zinc telluride (space group P63/mmc, hexagonal), at 1 GPa by PET-OMat-S (machine-learned potential) → volume 23.8 Å³ per atom; vs measured: ZnTe (F-43m) at ambient pressure: volume = 28.08 Å³/atom (diffraction)